DFT results

Task: estimate the HSE06 result for a Ta atom occupying a Zr lattice site (Ta_Zr) in Zr4NiCu in I422 (1 in 16) (remark: doubtful: the cells may differ in a second way, such as a distortion that only some of them made, so their differences needn't come from the stated change).
Answer: substitution energy 0.39 eV

Q: What does PBEsol give for the (11-20) surface of Rb2KAs in P63/mmc (14.6 Å film)?
A: The theoretical band gap is 0.00 eV.

Q: What does r2SCAN give for an As atom occupying a Ge lattice site (As_Ge) (site 1 of 3) in SnGe3Si10 in Cm (1 in 6)?
A: The lattice constant a is 28.00 Å, the lattice constant b is 3.950 Å, the lattice constant c is 5.552 Å, the mean distance from the doped site to its 4 nearest neighbours is 2.450 Å and the change in volume per atom is -0.195 %.

Task: estimate the optPBE-vdW result for TmHg in Pm-3m.
Answer: density of states within about 0.2 eV of the Fermi level 4.031 states/eV per atom, mean Fermi velocity 0.956 10⁵ m/s, spin polarisation near the Fermi level -86.18 % and largest spin moment on one atom 1.252 μB

Task: estimate the r2SCAN result for Ir12Ni3Ru in Immm.
Answer: density 19.67 g/cm³, mean distance to the nearest neighbour 2.658 Å, lattice constant a 5.357 Å, lattice constant b 7.582 Å, lattice constant c 10.74 Å and mean distance from Ni to its 12 nearest neighbours 2.680 Å

Q: What does PET-OMAD-S (machine-learned potential) give for Pt2Pd7 in P-62m?
A: The formation energy is 0.04 eV per atom.

Q: What does r2SCAN give for Sr3Pd2Cd2 in Immm?
A: The volume is 29.1 Å³ per atom.

Q: What does r2SCAN give for orthorhombic NiSi in Pnma?
A: The volume is 11.9 Å³ per atom.
In experiments on it, the volume is 12.09 Å³/atom (diffraction).

Task: estimate the SCAN+rVV10 result for the (100) surface of KLiZnTe2 in C2/m (6.0 Å film).
Answer: electron affinity 2.04 eV

Q: What does MACE-MPA-0 (machine-learned potential) give for La4SnPbO10 in P2/m?
A: The formation energy is -2.78 eV per atom.

Task: estimate the r2SCAN result for a neutral Au vacancy (V_Au) (5-fold site) in La2Au3AgAl4 in P-4m2 (30-atom cell, from the pure elements).
Answer: formation energy 2.96 eV

Q: What does HSE06 give for the (110) surface of CaLa4Y in P4/mmm (10.4 Å film)?
A: The density of states within about 0.2 eV of the Fermi level is 1.200 states/eV per atom.

Task: estimate the PBEsol result for the (001) surface of SmOF in Pnma (6.8 Å film).
Answer: surface energy 0.72 J/m²

Q: What does HSE06 give for a neutral C vacancy (V_C) (site 2 of 6) in Ta3NbTi2C6 in P3m1 (48-atom cell, from the pure elements) (remark: doubtful: it includes the strain energy of another functional's geometry)?
A: The formation energy is 0.59 eV.

Task: estimate the PBEsol result for Ru4NiAl2Ge3 in Cm.
Answer: volume 13.1 Å³ per atom

Q: What does r2SCAN give for the (10-10) surface of CrRhAs in P-62m (5.5 Å film) (remark: not the ground state)?
A: The mean distance to the nearest neighbour is 2.476 Å, the distance between the film's outermost nuclei is 4.112 Å and the shortest distance between two atoms is 2.429 Å.

Q: What does MACE-MPA-0 (machine-learned potential) give for La4Co3NiO10 in P-1?
A: The transverse speed of sound in a polycrystal is 2.327 km/s and the elastic Debye temperature is 327.0 K.

Q: What does BEEF-vdW give for a neutral Cu vacancy (V_Cu) (site 1 of 2) in MnAuCu6 in P-6m2 (24-atom cell) (remark: not the ground state)?
A: The density of states within about 0.4 eV of the Fermi level is 0.441 states/eV per atom, the spin polarisation near the Fermi level is -30.03 %, the net spin moment of the cell is 11.9 μB and the largest spin moment on one atom is 3.834 μB.

Task: estimate the r2SCAN result for the (110) surface of PtZnIn in F-43m (6.5 Å film).
Answer: mean distance to the nearest neighbour 2.615 Å, distance between the film's outermost nuclei 4.491 Å and shortest distance between two atoms 2.576 Å

Task: estimate the BEEF-vdW result for an Al atom occupying an Au lattice site (Al_Au) in TiAu4 in I4/m (4.17% Al) (remark: doubtful: the average over energy may be far from the value at the Fermi level itself, and can even change the other way).
Answer: density of states within about 0.4 eV of the Fermi level 0.778 states/eV per atom

Q: What does PBEsol give for the (101) surface of Ca5Mg4Al in P4/mmm (7.6 Å film)?
A: The work function is 2.95 eV.

Q: What does r2SCAN give for the (11-20) surface of Ta3W3Mo in R3m (11.3 Å film)?
A: The work function is 4.77 eV.

Task: estimate the PBEsol result for the (110) surface of LaY3Ag2 in P4/mmm (5.1 Å film).
Answer: work function 3.14 eV

Task: estimate the PBEsol result for a Ta atom occupying a Zr lattice site (Ta_Zr) in ZrAgIn2 in P4/mmm (1 in 8) (remark: doubtful).
Answer: substitution energy 1.85 eV

Q: What does HSE06 give for ScIrSn in P-62m?
A: The theoretical band gap is 0.00 eV.

Q: What does HSE06 give for Ni3Cu in C2/m?
A: The theoretical band gap is 0.00 eV.

Q: What does r2SCAN give for Pb substituting for Bi in Zr6CuBi2 in P-62m (16.7% Pb)?
A: The density of states within about 0.4 eV of the Fermi level is 0.805 states/eV per atom.

Q: What does HSE06 give for the (100) surface of Ba2HgAsSb in P21/m (15.3 Å film)?
A: The electron affinity is 2.40 eV.

Q: What does PET-OMAD-S (machine-learned potential) give for a neutral Te antisite on the Se site (Te_Se) (site 2 of 3) in CdHg4Se3Te2 in Cm (30-atom cell, from the pure elements)?
A: The formation energy is 0.17 eV.

Q: What does PET-OMat-S (machine-learned potential) give for the (100) surface of Cd5Se4Te in I-4 (19.5 Å film)?
A: The surface energy is 0.49 J/m².

Q: What does PBEsol give for the (11-20) surface of RhCoNiAl3 in P3m1 (6.1 Å film)?
A: The mean distance to the nearest neighbour is 2.449 Å, the distance between the film's outermost nuclei is 4.340 Å and the shortest distance between two atoms is 2.387 Å.

Q: What does PET-OMat-S (machine-learned potential) give for SrPdAgSi2 in I-4m2 (remark: without LO-TO splitting)?
A: The highest zone-center phonon is 351 cm⁻¹.